DFT results

In the lab, unstrained Nb2AlC (211 MAX phase, P63/mmc) shows c = 13.83 Å (powder, X-ray diffraction). In the lab, unstrained Nb2AlC (P63/mmc) shows a density of 6.34 g/cm³ (polycrystal).
Q: What does PBEsol give for Nb$_2$AlC MAX phase (No. 194) ((10-10) biaxial strain, ε = -4.5%)?
A: The unit-cell parameter c is 13.22 Å, the mass per unit volume is 6.903 g cm⁻³, the mean nearest-neighbour distance is 2.282 Å, the shortest bond length from Nb to its first coordination sphere is 2.129 Å, the distance from niobium to the furthest atom in its first coordination sphere is 2.190 Å and the relative change in the (10-10) interplanar spacing is 3.559 %.